Calculated properties

Task: estimate the GGA-PBEsol result for Ag4Au4Ge [I4/mmm].
Answer: bulk modulus B_0 135 GPa

Q: What does GGA-PBEsol give for CuAuAgIn [I-4m2]?
A: The bulk modulus B_0 is 126 GPa.

Task: estimate the PET-OMAD-S (machine-learned potential) result for AgCu2Pt [P-6m2].
Answer: bulk modulus B_0 163 GPa

Task: estimate the PET-OMat-S (machine-learned potential) result for Au2ZnSiS2Te2 [C2].
Answer: bulk modulus B_0 37 GPa

Q: What does PET-MAD-S 1.6 (machine-learned potential) give for RbPBr6 [C2/m] (remark: doubtful: it relaxed to a cell whose proportions differ from the given one's by over 8%)?
A: The bulk modulus B_0 is 11 GPa.

Q: What does GGA-PBEsol give for Mo2BSi [P6_3/mmc]?
A: The bulk modulus B_0 is 240 GPa.

Q: What does PET-OMat-S+D3(BJ) (machine-learned potential) give for BeZn3S4 [I-42m]?
A: The bulk modulus B_0 is 81 GPa.

Q: What does SevenNet-l3i5 (machine-learned potential) give for KHg2BSe2S2 [Pmn2_1]?
A: The bulk modulus B_0 is 37 GPa.

Q: What does SevenNet-0 (machine-learned potential) give for Zr2WSi6 [C222]?
A: The bulk modulus B_0 is 165 GPa.

Q: What does HSE06 hybrid DFT give for Sc2RuPd [P4/mmm]?
A: The bulk modulus B_0 is 135 GPa.

Q: What does GGA-PBEsol give for MoPb2 [I4/mcm]?
A: The bulk modulus B_0 is 107 GPa.

Task: estimate the GGA-PBEsol result for ScAlF6 [Fm-3m].
Answer: bulk modulus B_0 111 GPa

Task: estimate the GGA-PBEsol result for half-Heusler LiZnAs [F-43m].
Answer: bulk modulus B_0 60 GPa

Q: What does GGA-PBEsol give for Cu2Sc2SO3 [Cm]?
A: The bulk modulus B_0 is 102 GPa.

Q: What does SevenNet-0 (machine-learned potential) give for Sc4O2SbTe [P-6m2]?
A: The bulk modulus B_0 is 94 GPa.

Q: What does PET-OMAD-S (machine-learned potential) give for Ca2La2Al3GaSi4 [Cm]?
A: The bulk modulus B_0 is 61 GPa.

Q: What does Stillinger-Weber (force field) give for CdZn4SeTe4 [R3m]?
A: The bulk modulus B_0 is 54 GPa.

Q: What does DFT-LDA give for CuInSe2 [P3m1]?
A: The bulk modulus B_0 is 65 GPa.
As measured, CuInSe2 (I-42d) has a bulk modulus of 72 GPa (X-ray diffraction in a diamond anvil cell).

Q: What does GGA-PBEsol give for La2Rh3Ge [R-3m]?
A: The bulk modulus B_0 is 137 GPa.

Q: What does MACE-MPA-0 (machine-learned potential) give for Ni3PdZn4As4 [P-43m]?
A: The bulk modulus B_0 is 107 GPa.

Q: What does PET-OMAD-S (machine-learned potential) give for Hf3Ta2NbC6 [P-3m1]?
A: The bulk modulus B_0 is 263 GPa.

Q: What does GGA-PBEsol give for Sr3Ca3Ga4As8 [C2]?
A: The bulk modulus B_0 is 49 GPa.

Task: estimate the GGA-PBEsol result for ordered YGa0.5Al0.5 [Fm-3m].
Answer: bulk modulus B_0 69 GPa

Task: estimate the HSE06 hybrid DFT result for TaNiCuAl [F-43m].
Answer: bulk modulus B_0 189 GPa